Calculated properties

Task: estimate the PBEsol result for AgAuTe4 (P2/c).
Answer: effective isotropic shear modulus μ 23.8 GPa, E (polycrystalline average) 59.4 GPa, orientation-averaged Poisson's ratio 0.248, C11 68.8 GPa, C12 31.2 GPa and C13 23.6 GPa

Q: What does MS2 give for β1-Ni3Si?
A: The effective isotropic shear modulus μ is 118 GPa, the E (polycrystalline average) is 305 GPa, the orientation-averaged Poisson's ratio is 0.290, the C11 is 360 GPa, the C12 is 183 GPa and the C13 is 183 GPa.
In the lab, Ni3Si (Pm-3m) shows a Young's modulus of 139.3 GPa.

Task: estimate the vdW-DF-cx result for Fe3Si (Fm-3m).
Answer: effective isotropic shear modulus μ 108 GPa, E (polycrystalline average) 281 GPa, orientation-averaged Poisson's ratio 0.299, C11 315 GPa, C12 192 GPa and C13 192 GPa
When Fe3Si (Fm-3m) is measured, the shear modulus is 88 GPa (experimental value quoted from Rausch and Kayser), the Young's modulus is 203.07 GPa, the C11 is 232 GPa (single crystal, 293 K, ultrasonic) and the C12 is 156.27 GPa (DO3).

Q: What does vdW-DF2 give for NaCl-type BrNa?
A: The effective isotropic shear modulus μ is 12.5 GPa, the E (polycrystalline average) is 31.3 GPa, the orientation-averaged Poisson's ratio is 0.256, the C11 is 42.9 GPa, the C12 is 10.6 GPa and the C13 is 10.6 GPa.
Experiment gives it a shear modulus of 11.6 GPa, a Young's modulus of 29 GPa, a Poisson's ratio of 0.26, a C11 of 38.7 GPa (rock-salt, single crystal, 293 K) and a C12 of 10.01 GPa (cubic, single crystal, 300 K).

Task: estimate the HSE06+D3 result for Y3Fe5O12 (Ia-3d).
Answer: effective isotropic shear modulus μ 80.6 GPa, E (polycrystalline average) 209 GPa, orientation-averaged Poisson's ratio 0.298, C11 282 GPa, C12 118 GPa and C13 118 GPa
Experiment gives it a shear modulus of 78 GPa, a Young's modulus of 200.5 GPa (polycrystal, 295 K), a Poisson's ratio of 0.29, a C11 of 268 GPa (garnet, 298 K) and a C12 of 110.6 GPa (298 K, ultrasonic velocities).

Task: estimate the r²SCANh result for cubic Na2S.
Answer: effective isotropic shear modulus μ 19.8 GPa, E (polycrystalline average) 48.9 GPa, orientation-averaged Poisson's ratio 0.234, C11 58.1 GPa, C12 17.0 GPa and C13 17.0 GPa
Experimentally, it has a C11 of 81.4 GPa (antifluorite) and a C12 of 33.4 GPa (antifluorite).

Q: What does optB88-vdW give for C54 Si2Ti?
A: The effective isotropic shear modulus μ is 106 GPa, the E (polycrystalline average) is 251 GPa, the orientation-averaged Poisson's ratio is 0.188, the C11 is 286 GPa, the C12 is 25.8 GPa and the C13 is 85.1 GPa.
Measurements on it find a shear modulus of 115 GPa, a Young's modulus of 255.6 GPa (orthorhombic) and a Poisson's ratio of 0.24.

Task: estimate the rev-vdW-DF2 result for MnWO4 (P2/c).
Answer: effective isotropic shear modulus μ 58.8 GPa, E (polycrystalline average) 154 GPa, orientation-averaged Poisson's ratio 0.306, C11 189 GPa, C12 88.0 GPa and C13 102 GPa

Q: What does PBE+D3 give for 2H-MoSe2 (P63/mmc)?
A: The effective isotropic shear modulus μ is 41.1 GPa, the E (polycrystalline average) is 98.9 GPa, the orientation-averaged Poisson's ratio is 0.201, the C11 is 186 GPa, the C12 is 41.0 GPa and the C13 is 13.1 GPa.
In the lab, it shows a C11 of 191 GPa (single crystal, micro-Brillouin light scattering) and a C12 of 49 GPa (single crystal, micro-Brillouin light scattering).

Task: estimate the HSE06 result for hexagonal CrH (P63/mmc).
Answer: effective isotropic shear modulus μ 71.7 GPa, E (polycrystalline average) 172 GPa, orientation-averaged Poisson's ratio 0.202, C11 212 GPa, C12 53.1 GPa and C13 44.1 GPa

Q: What does BLYP give for hexagonal Ce7Ni3 (P63mc)?
A: The effective isotropic shear modulus μ is 16.6 GPa, the E (polycrystalline average) is 42.7 GPa, the orientation-averaged Poisson's ratio is 0.287, the C11 is 55.7 GPa, the C12 is 24.6 GPa and the C13 is 20.2 GPa.

Q: What does optB86b-vdW give for rock-salt RbCl (Fm-3m)?
A: The effective isotropic shear modulus μ is 8.47 GPa, the E (polycrystalline average) is 21.9 GPa, the orientation-averaged Poisson's ratio is 0.293, the C11 is 44.5 GPa, the C12 is 4.2 GPa and the C13 is 4.2 GPa.
Experiment gives RbCl (Fm-3m) a shear modulus of 7.8 GPa, a Young's modulus of 19 GPa (polycrystal, 298 K), a Poisson's ratio of 0.268 (298.15 K), a C11 of 36.24 GPa (cubic, single crystal, 300 K) and a C12 of 6.2 GPa (rock salt, single crystal).

Q: What does RPBE give for pyrope garnet Al2Mg3O12Si3?
A: The effective isotropic shear modulus μ is 76.2 GPa, the E (polycrystalline average) is 194 GPa, the orientation-averaged Poisson's ratio is 0.276, the C11 is 248 GPa, the C12 is 92.9 GPa and the C13 is 92.9 GPa.
As measured, it has a shear modulus of 90 GPa (garnet), a Poisson's ratio of 0.27 (pyrope, 298 K), a C11 of 296.2 GPa (pyrope, garnet, single crystal, 298 K) and a C12 of 117 GPa (pyrope, garnet, single crystal, 298 K).

Q: What does BLYP give for wolframite InNbO4?
A: The effective isotropic shear modulus μ is 56.9 GPa, the E (polycrystalline average) is 152 GPa, the orientation-averaged Poisson's ratio is 0.333, the C11 is 224 GPa, the C12 is 117 GPa and the C13 is 124 GPa.

Task: estimate the BEEF-vdW result for skutterudite As3Ir.
Answer: effective isotropic shear modulus μ 81.1 GPa, E (polycrystalline average) 198 GPa, orientation-averaged Poisson's ratio 0.221, C11 235 GPa, C12 60.2 GPa and C13 60.2 GPa

Task: estimate the HSEsol result for trippkeite (As2CuO4).
Answer: effective isotropic shear modulus μ 16.2 GPa, E (polycrystalline average) 42.1 GPa, orientation-averaged Poisson's ratio 0.294, C11 31.8 GPa, C12 26.7 GPa and C13 16.6 GPa